Calculated properties

InNi2U2 in P4/mbm, (100)-oriented surface, 7.4 Å slab by BEEF-vdW => density of states within about 0.2 eV of the Fermi level 2.146 states/eV per atom, spin polarisation near the Fermi level 62.96 %, largest spin moment on one atom 2.761 μB
RuLiO3 in P21/m, (001)-oriented surface, 7.1 Å slab by PBEsol+DMFT => largest lasting moment of a d shell in the paramagnet 1.010 μB, largest instantaneous moment of a d shell 1.874 μB
LaNa3Cl6 in R-3, (11-20)-oriented surface, 10.5 Å slab by DFT-r2SCAN => electron affinity 2.94 eV
Na7KO4 in Imm2 by evGW@r2SCAN => calculated band gap 3.10 eV
KBa3Nb4O12 in P4/mmm, neutral Nb interstitial, 40-atom cell by r2SCAN+SOC => density of states within about 0.4 eV of the Fermi level 0.284 states/eV per atom
CuHfSc2 in P4/mmm, (110)-oriented surface, 6.7 Å slab by DFT (LDA) => density of states within about 0.2 eV of the Fermi level 1.325 states/eV per atom
Nb2TaSi2 in P4/mbm by DFT-HSE06 => density of states within about 0.4 eV of the Fermi level 0.430 states/eV per atom
Ba3Cu2O5, (010) film, about 8 Å thick (on the ordered crystal's own axes), with Sr for the outermost Ba by DFT-HSE06 => magnetic moment 0.10 μB per atom
alpha-ReCsO4, (001)-oriented surface, 14.7 Å slab by TPSS => ionization energy 7.38 eV
AcZn2VN4 in I-42m, neutral N vacancy, 32-atom cell by DFT-PBEsol (remark: doubtful) => net spin moment of the cell 0.402 μB, largest spin moment on one atom 0.067 μB
TaHf2S2Se4 in P3m1, neutral S vacancy (V_S) (next to 3 Ta), cell size N_atoms = 36 by r2SCAN+D3(BJ) => density of states within about 0.4 eV of the Fermi level 0.214 states/eV per atom
In2Al3NAs3Sb in Cm by DFT-PBEsol => energy of mixing from Al5NAs3Sb and In5NAs3Sb in the Cm structure 9.489 meV/atom
Ru2YbSi2 in I4/mmm, (100)-oriented surface, 4.1 Å slab by DFT-r2SCAN => surface energy 2.19 J/m²
SnTaSe2 in P63/mmc, neutral B at an interstitial site (B_i), 32-atom cell, μ_i = μ_i(pure element) by DFT-HSE06 (remark: doubtful: it includes the strain energy of another functional's geometry) => formation energy 2.16 eV
Pt3CoMn4 in Pmmm by DFT-PBEsol => lattice constant a 3.249 Å, lattice constant b 4.119 Å, lattice constant c 8.215 Å, density 13.05 g/cm³, mean distance to the nearest neighbour 2.583 Å, mean distance from Co to its 14 nearest neighbours 2.765 Å
In2CuPd9 in P4/mmm, neutral In vacancy (V_In), cell size N_atoms = 24 by BEEF-vdW => density of states within about 0.4 eV of the Fermi level 0.934 states/eV per atom
low-cristobalite AlPO4 by DFT-r2SCAN => lattice constant a 7.101 Å, lattice constant b 7.112 Å, lattice constant c 6.998 Å, density 2.292 g/cm³; vs observed: a = 7.103, b = 7.096, c = 7.011 Å (orthorhombic alpha-cristobalite type, C2221 setting, powder XRD, on the paper's own axes), density = 2.28 g/cm³ (orthorhombic (pseudotetragonal), calculated from X-ray cell)
Hf6CN5 in Cmmm, (010)-oriented surface, 13.6 Å slab by DFT-HSE06 => density of states within about 0.2 eV of the Fermi level 0.224 states/eV per atom
AlCuLu in P31m, neutral antisite Al on the Lu sublattice (Al_Lu), cell size N_atoms = 27 by DFT-r2SCAN => density of states within about 0.4 eV of the Fermi level 0.445 states/eV per atom
Mg3Sc3Rh2 in P-62m by DFT-PBEsol => density of states within about 0.4 eV of the Fermi level 0.740 states/eV per atom
Ni3Co3La3As5P in P2, pair in the far arrangement by DFT-r2SCAN => shortest distance between the two P atoms 5.785 Å
NiHfP in P63/mmc, (11-20)-oriented surface, 3.7 Å slab by MS-PBEl => calculated band gap 0.00 eV
Sn6AuCo in R-3, (11-20)-oriented surface, 12.6 Å slab by DFT-HSE06 => calculated band gap 0.00 eV
Co10HfLa in Pmmm, neutral La self-interstitial (La_i), 24-atom cell, μ_i = μ_i(pure element) by SOGGA (remark: doubtful: it includes the strain energy of another functional's geometry) => formation energy 2.58 eV
Sn2Pd3Mg2 in R3m, neutral Sn vacancy (V_Sn) (11-fold site), 28-atom cell, μ_i = μ_i(pure element) by LAK (remark: doubtful: it includes the strain energy of another functional's geometry) => formation energy 1.44 eV
Co3Ru in P-3m1, (10-10)-oriented surface, 4.4 Å slab by HSEsol => density of states within about 0.2 eV of the Fermi level 0.389 states/eV per atom, spin polarisation near the Fermi level -23.57 %, largest spin moment on one atom 2.189 μB
PbLiCsSe2 in C2/m, (100)-oriented surface, 7.6 Å slab by DFT-HSE06 => electron affinity 2.26 eV
La3Y2Au3 in Immm, (010) surface, 8.0 Å film by DFT-PBEsol => surface energy 0.89 J/m²
BiSAt in P21/m, At-site Br (Br_At), 1 of 8 replaced by HISS => calculated widest gap near the Fermi level 2.101 eV, calculated gap between filled and empty levels 2.101 eV
TlFe2S2 in I4/mmm, (100)-oriented surface, 7.3 Å slab by DFT (LDA) (remark: doubtful: it includes the strain energy of another functional's geometry) => surface energy 1.19 J/m²
Au2RhNb2 in Immm by HISS+SOC => density of states within about 0.2 eV of the Fermi level 0.531 states/eV per atom
Mg2SnSiP4 in I-4, (100) surface, 5.8 Å film by DFT-HSE06 => surface energy 0.80 J/m²